Calculated properties

Task: estimate the r2SCAN result for an In atom (bonded to 6 O; 3.87 Å from the defect) at an O vacancy (charge +2; the missing O was bonded to 1 In and 3 Zn; nearest metals Zn at 1.9 Å, Zn at 2.1 Å, In at 2.6 Å, Zn at 2.9 Å and Ga at 3.3 Å) in amorphous InGaZnO4 (cooled at 270 K/ps) (remark: not checked against measurements; a learned potential made the glass; includes a lasting rearrangement of the glass; without the cell's charged background, about 0.2 eV higher per unit of positive charge; with the core hole its sign may differ).
Answer: initial-state In 1s core-level binding energy shift relative to the In average in the defect-free film -0.22 eV and In 1s binding energy shift in the initial-state approximation, relative to the same atom without the defect -0.35 eV

Task: estimate the r2SCAN result for an O atom (neighbours Ga at 1.81 Å (which has 3 O), In at 2.05 Å (6 O), In at 2.11 Å (5 O); 2.64 Å from the defect) at an O vacancy (charge +1; the missing O was bonded to 1 In, 1 Ga and 1 Zn; nearest metals Ga at 1.7 Å, Zn at 1.9 Å, In at 2.1 Å, In at 3.2 Å and Ga at 3.3 Å) in amorphous 4:2:3 indium-gallium-zinc oxide (remark: not checked against measurements; a learned potential made the glass; this form is never the stable one in HSE06).
Answer: isotropic hyperfine interaction constant of the ¹⁷O nucleus -40.8 MHz, principal ¹⁷O HFCC (smallest in magnitude) -26.2 MHz, ¹⁷O hyperfine principal value (intermediate in magnitude) -26.8 MHz and principal value of A(¹⁷O) with the largest magnitude -69.2 MHz

Task: estimate the DD-r²SCAN result for Re on Ga's site in wurtzite GaN in P63mc (net spin 1 μB at charge +1 and 0 μB at charge 0) (remark: such values missed their lab check).
Answer: emission linewidth at 0 K for hole capture by the 0 charge state 0.38 eV

Task: estimate the r²SCAN+rVV10 result for the etch step (*O)3Si(CF3) + H2O(g) → (*O)3Si(OH) + CHF3(g) (H2O replacing CF3) on hydroxylated α-cristobalite SiO2(101) (4.9 OH/nm², single silanols) (1.63 nm² cell).
Answer: E_HOMO of the reacted slab (E_vac = 0, any gas product removed) -8.31 eV, lowest unoccupied energy level of the slab relative to vacuum after the reaction step and removal of any gaseous product -1.60 eV and change in outward dipole moment per cell after the reaction step and removal of any gaseous product, relative to the surface before the step 0.15 e Å

Task: estimate the CCSD(T)//ωB97X-D3(BJ) result for the dissociative (e,2e) reaction of gas-phase MoFCl4 leading to neutral MoFCl3 and the Cl⁺ ion (remark: not checked against measurements; some of this molecule's thresholds have a large triples correction).
Answer: thermodynamic threshold (T = 0 K) 14.98 eV

Q: What does TASK on r²SCAN geometries give for SiGe (F-43m) with Ga on 3.12% of the Si sites (7.3×10²⁰ cm⁻³) (ordered alloy, periodic array of neutral dopants, at the undoped r2SCAN lattice, no spin-orbit coupling) (remark: the same calculation in HSE06 missed its lab check)?
A: The hole optical effective mass is 0.294 mₑ and the unscreened plasma frequency is 1.85 eV.

Q: What does ωB97M-V//ωB97X-D3(BJ) give for the gas-phase dissociative ionization e⁻ + GeCl3(NEt2) → GeCl3 + NEt2⁺ (rearranged) + 2 e⁻ (remark: not checked against measurements)?
A: The thermodynamic threshold (T = 0 K) is 8.12 eV.

Task: estimate the CCSD(T)//ωB97X-D3(BJ) result for the gas-phase dissociative ionization e⁻ + InMeBr → InBr + CH3⁺ + 2 e⁻ (remark: not checked against measurements).
Answer: thermodynamic threshold (T = 0 K) 10.36 eV

Q: What does ωB97M-V//ωB97X-D3(BJ) give for gaseous TaF4(NHtBu) (name: (tert-butylamido)tetrafluorotantalum) (remark: not checked against measurements)?
A: The VIE is 10.09 eV, the EA_vert is 0.40 eV, the electron affinity (adiabatic) is 0.90 eV and the VDE of the anion is 1.61 eV.

Task: estimate the harmonic transition-state theory on r²SCAN+rVV10//rev-vdW-DF2 result for the surface dissociation step TiHNCl* + * → TiHN* + Cl* on N/Ti-terminated TiN(100) (remark: the same calculation in rev-vdW-DF2 missed its lab check on barriers).
Answer: log10 k_f(200 °C) in s⁻¹ -2.6, log10 k_f(300 °C) in s⁻¹ 0.1, log10 k_f(400 °C) in s⁻¹ 2.0 and log10 of the reverse reaction rate per site in s⁻¹ at unit coverages and 300 °C 11.2

Q: What does DD-r²SCAN give for La on Hf's site next to interstitial H in monoclinic HfO2 in P21/c (net spin 0 μB at charge 0 and 1 μB at charge -1) (remark: one charge is never the lowest (negative U); the host also self-traps holes; such values missed their lab check)?
A: The vertical emission energy for radiative capture of a hole by the defect in charge state -1 is 5.02 eV.

Task: estimate the r²SCAN+rVV10 result for tetragonal (P42/nmc) ZrO2 with Ca on 3.12% of the cation sites and compensating vacancies on 1.56% of the O sites (clamped to the polar phase's (001) plane at +1% biaxial strain, in its own lowest orientation, one quasi-random Zr31CaO63 cell) (remark: this method missed its lab check).
Answer: film energy relative to the polar orthorhombic phase (Pca2_1) film 25.7 meV per formula unit

Q: What does PBEsol on rescaled r²SCAN geometries give for the V_C–F complex in TaC in #225 (F next to 6 Ta and 12 C, including the vacancy's formation, F taken from HF with release of H2, removed C referred to the pure element) (remark: not checked against measurements)?
A: The solution energy without ZPE correction is 1.44 eV and the solution energy including r2SCAN zero-point energy is 1.36 eV.

Q: What does PBEsol + Boltzmann transport with a constant mean free path give for YCd3 in #225 (r2SCAN structure) (remark: not checked against measurements)?
A: The [ρ(B) − ρ(0)]/ρ(0) (orbital, B ⊥ J, mean of three axes, Bλ = 100 T nm) is 0.37 %, the [ρ(B) − ρ(0)]/ρ(0) (orbital, B ⊥ J, mean of three axes, Bλ = 1000 T nm) is 12 %, the longitudinal orbital MR ratio [ρ(B) − ρ(0)]/ρ(0) at Bℓ = 100 T nm, three-axis mean is 0.38 % and the longitudinal orbital MR ratio [ρ(B) − ρ(0)]/ρ(0) at Bℓ = 1000 T nm, three-axis mean is 12 %.

Q: What does ωB97X-D3(BJ) give for gaseous MoO2Cl2(AsH3) (name: (arsine)dichlorodioxomolybdenum)?
A: The energy of zero-point vibrations is 0.939 eV.

Q: What does r²SCAN+rVV10 give for wurtzite-type AlN with magnesium substituted on 16.7% and hafnium on 16.7% of the cation sites ((0001) film at 0% biaxial strain, one quasi-random Al32Mg8Hf8N48 cell) (remark: not checked against measurements)?
A: The open-circuit LA velocity along c, v_L^D is 7.71 km/s.

Task: estimate the transition-state theory on optB88-vdW//r²SCAN+rVV10 result for the reaction Ru(tmm)(CO)3 → Ru(tmm)(CO)2* + CO* (Ru(tmm)(CO)3 = tricarbonyl(trimethylenemethane)ruthenium) at a full inhibitor layer of pyridine (bound by pyridine → pyridine*; 2.5 per nm²), less one molecule per cell, on Ru(0001) (clean surface) (1.57 nm² cell, gas at 10 Pa) (remark: not checked against measurements; with estimated vibrations).
Answer: log10 of net reaction events per site per second at 150 °C, disregarding competing reactions 4.2, log10 of net reaction events per site per second at 250 °C, disregarding competing reactions 4.2 and log10 of net reaction events per site per second at 350 °C, disregarding competing reactions 4.1

Q: What does r²SCAN-D4/SMD//B3LYP-D4 give for the aqueous cleavage of the Si-Si bond of Si(OH)3-SiH3 (a cluster model of silicon) by HF (no further explicit waters, etchant at 1 mol/L, direct path with no adduct) (remark: this method missed its lab check)?
A: The reactant-complex free energy at 25 °C, referenced to the free reactants is 2.9 kJ mol⁻¹, the Gibbs energy of the transition state relative to the separated reactants (Si-F forms, Si-Si breaks and H transfer, 25 °C) is 140.4 kJ/mol and the G(product complex) − G(separated reactants) at 25 °C is -135.7 kJ mol⁻¹.

Q: What does HSE06//r²SCAN+rVV10 give for partially Br-substituted Si(111):H (one H per top Si atom, 7.8 H nm⁻² exchanged for Br) (1.15 nm² cell) (remark: r2SCAN+rVV10 missed its lab check on level shifts)?
A: The HOMO level of the slab relative to vacuum is -5.88 eV and the conduction band edge position of the slab vs. vacuum is -4.29 eV.

Q: What does RPBE + transition-state theory with r²SCAN vibrations give for NiSi in #62 (0.2 at.% excess Ni) (remark: the same calculation in r2SCAN missed its lab check on diffusion in compounds; a lower path may exist)?
A: The Arrhenius activation energy of the c-axis mass-transport diffusion coefficient of Ni (not the tracer coefficient) at 300 °C is 2.25 eV, the base-10 logarithm of the net-transport diffusion coefficient of nickel along [001], as distinct from its tracer value, in cm²/s at 100 °C is -30.9, the base-10 logarithm of the net-transport diffusion coefficient of nickel along [001], as distinct from its tracer value, in cm²/s at 300 °C is -20.3 and the base-10 logarithm of the net-transport diffusion coefficient of nickel along [001], as distinct from its tracer value, in cm²/s at 400 °C is -17.3.

Task: estimate the r²SCAN-D4//ωB97X-D3(BJ) result for the gas-phase dissociative electron attachment e⁻ + SnCl3(OMe) → SnCl3⁻ + OCH3 (remark: not checked against measurements).
Answer: thermodynamic threshold (T = 0 K) -1.19 eV

Q: What does rev-vdW-DF2 give for solid Zr2(thd)2(OiPr)6 (molecular crystal, space group P-1, 1 formula unit per primitive cell, an ordered model of a disordered crystal)?
A: The mass density is 1.272 g/cc and the lowest zone-centre optical phonon wavenumber is 33 cm⁻¹.

Task: estimate the rev-vdW-DF2 result for the elementary step BHF* + * → BH* + F* on Mo(111).
Answer: d_TS(B-F), breaking bond 1.95 Å, transition-state imaginary-mode wavenumber with immobile slab atoms, sign dropped 285 cm⁻¹, net atomic Bader charges summed over the adsorbate in the transition state -1.11 e and zero-point energy contribution to the forward activation barrier -0.04 eV

Task: estimate the r²SCAN-D4//ωB97X-D3(BJ) result for the gas-phase DEA reaction CoBr(CO)2 + e⁻ → Co(CO)2 + Br⁻ (remark: not checked against measurements; the double hybrid and the other functionals disagree).
Answer: thermodynamic threshold (T = 0 K) 0.05 eV

Q: What does harmonic transition-state theory on r²SCAN+rVV10//rev-vdW-DF2 give for the reaction star-C4* → CCC* + C* on Ir(111) (star-C4: three bare carbon atoms around a fourth) (remark: the same calculation in rev-vdW-DF2 missed its lab check on barriers)?
A: The log10 k_f(200 °C) in s⁻¹ is 6.0, the log10 k_f(300 °C) in s⁻¹ is 7.3, the log10 k_f(400 °C) in s⁻¹ is 8.2 and the log10 of the reverse reaction rate per site in s⁻¹ at unit coverages and 300 °C is 2.4.

Task: estimate the PBEsol + Boltzmann transport with a constant relaxation time result for Ir2Al9 in P21/c (r2SCAN structure, axes a < b < c) (remark: the same calculation in r2SCAN missed its lab check on Hall coefficients for a constant mean free path; a component's sign depends on the scattering that is assumed).
Answer: ordinary ⟨R_H⟩ (295 K, B → 0, orientation average) 1.18 ×10⁻¹⁰ m³/C

Task: estimate the r²SCAN+rVV10 result for a shorted capacitor of tetragonal (P4mm) PbTiO3 (001) between Pt(001) electrodes (17 cation planes thick, ending in TiO2, fcc Pt strained to fit the film, abrupt single-domain model, with Nb in place of all the outermost cations at its top interface, polarized away from the top interface, planes counted from the interface that the polarization points away from) (remark: not checked against measurements).
Answer: cation ⟨q_Bader⟩ in cation layer 13 2.28 e, cation ⟨q_Bader⟩ in cation layer 14 1.42 e, cation ⟨q_Bader⟩ in cation layer 15 2.28 e, cation ⟨q_Bader⟩ in cation layer 16 1.43 e and cation ⟨q_Bader⟩ in cation layer 17 2.11 e

Experimentally, NiAl (CsCl structure (B2), Pm-3m) has a work function of 4.81 eV ((110) face, photoemission low-energy cutoff).
Q: What does PBEsol give for the (301) surface of NiAl in Pm-3m (unreconstructed, vicinal to Al-ended (100), lowest-energy edge termination in PBEsol at midway chemical potentials, whose least coordinated atom is Al with 8 neighbours, with 0.5 fewer Al atoms per period than the crystal and its terraces would have) (remark: not checked against measurements)?
A: The WF is 4.27 eV.

Q: What does LDA give for a rutile TiO2 supercell (8 formula units) with 1 Sr and 2 Ta substituting for Ti atoms (lowest arrangement found, stress-free, space group Cm, the ideal rutile cell's axes a ≤ b, single domain at 0 K and fixed strain) (remark: the same calculation in r2SCAN+rVV10 missed its lab check; the cell is polar, so this may be a frozen ferroelectric's response; undoped rutile TiO2 comes out much too soft)?
A: The lowest principal value of the static dielectric constant κ is 19.1, the intermediate principal static dielectric constant is 45.1 and the largest principal static dielectric constant is 65.9.

Q: What does rev-vdW-DF2 give for the decomposition of adsorbed SiCl3OCH(CH2N(CH3)2)(CH3) to adsorbed dmap and SiCl3 on silicon-terminated NiSi2(111) (dmap: 1-dimethylamino-2-propoxide) (remark: not checked against measurements)?
A: The energy of reaction with all species adsorbed separately is -0.71 eV.

Task: estimate the harmonic transition-state theory on optB88-vdW//rev-vdW-DF2 result for the reaction chain-C6* → CCCCC* + C* on Al/Sc-terminated Al3Sc(111) (chain-C6: a chain of bare carbon atoms) (remark: the same calculation in rev-vdW-DF2 missed its lab check on barriers; the surface itself rearranges).
Answer: log10 k_f(200 °C) in s⁻¹ -0.6, log10 k_f(300 °C) in s⁻¹ 1.7 and log10 k_f(400 °C) in s⁻¹ 3.3

Q: What does HSE06 give for Au_C in diamond (C) (in its lowest form at each charge) (remark: the spin is unsure; it may have changed its form)?
A: The defect level E(0/-1) − E_v in the most stable orientation, uniaxially stressed along [110] to +1% strain is 3.277 eV.